At the MACE-MPA-0 (machine-learned potential) level, trigonal AuInO₂ [P3m1] (remark: without LO-TO splitting) shows a highest-frequency Γ mode without LO–TO splitting of 344 cm^-1.
At the DFT (r2SCAN) level, 2H-germanium (+2.4% biaxial strain in the (0001) plane) (remark: without LO-TO splitting) shows a highest-frequency Γ mode without LO–TO splitting of 284 cm^-1. In experiments on unstrained Ge (4-layer polytype, P63/mmc), the highest zone-centre phonon is 299 cm⁻¹ (powder, Raman).
According to DFT-PBEsol, wurtzite AlSb [P63mc] (remark: without LO-TO splitting) has a highest-frequency Γ mode without LO–TO splitting of 321 cm^-1. In the lab, AlSb (F-43m) shows a highest zone-centre phonon of 319 cm⁻¹ (infrared reststrahlen reflectivity).
At the PBE+D3(BJ) level, LiAu2 [P6/mmm] (remark: without LO-TO splitting) shows a highest-frequency Γ mode without LO–TO splitting of 217 cm^-1.
At the PET-OMat-S (machine-learned potential) level, L10 NiFe (-0.5% biaxial strain in the (001) plane) (remark: without LO-TO splitting) shows a highest-frequency Γ mode without LO–TO splitting of 285 cm^-1.
According to SevenNet-0 (machine-learned potential), Li3TaNb2O9 [Cmmm] (remark: without LO-TO splitting) has a highest-frequency Γ mode without LO–TO splitting of 930 cm^-1.
According to DFT-PBEsol, rhombohedral cesium germanium iodide [R3m] (remark: without LO-TO splitting) has a highest-frequency Γ mode without LO–TO splitting of 130 cm^-1.
At the PET-OMat-S (machine-learned potential) level, YGa2Al3N6 [P3m1] (remark: without LO-TO splitting) shows a highest-frequency Γ mode without LO–TO splitting of 804 cm^-1.
At the DFT-PBEsol level, WO3 [Pm-3m] (-3% uniaxial strain along [110], other dimensions held) (remark: without LO-TO splitting) shows a highest-frequency Γ mode without LO–TO splitting of 645 cm^-1.
According to rev-vdW-DF2, ZnSnPAs [Pmm2] (+0.5% uniaxial strain along [010]) (remark: without LO-TO splitting) has a highest-frequency Γ mode without LO–TO splitting of 301 cm^-1.
At the DFT-PBEsol level, sulvanite Cu₃VS₄ [P-43m] (remark: without LO-TO splitting) shows a highest-frequency Γ mode without LO–TO splitting of 452 cm^-1.
According to SevenNet-l3i5+D3(BJ) (machine-learned potential), rhombohedral ScAl₅N₆ [R3] (remark: without LO-TO splitting) has a highest-frequency Γ mode without LO–TO splitting of 771 cm^-1.
At the DFT-PBE level, trigonal BAlAsBi [P3m1] (on the lattice of BAlAsSb) (remark: without LO-TO splitting) shows a highest-frequency Γ mode without LO–TO splitting of 608 cm^-1.
At the PET-OMat-S+D3(BJ) (machine-learned potential) level, BiSbSeTe2 [R3m] (+3.6% biaxial strain in the (0001) plane, other dimensions held) (remark: without LO-TO splitting) shows a highest-frequency Γ mode without LO–TO splitting of 156 cm^-1.
According to SevenNet-0 (machine-learned potential), monoclinic InGa₂AlS₆ [Cm] (remark: doubtful: it relaxed to a cell whose proportions differ from the given one's by over 8%; without LO-TO splitting) has a highest-frequency Γ mode without LO–TO splitting of 443 cm^-1.
At the DFT-PBEsol level, ScAl3O6 [P-3m1] (-3% biaxial strain in the (0001) plane) (remark: without LO-TO splitting) shows a highest-frequency Γ mode without LO–TO splitting of 842 cm^-1.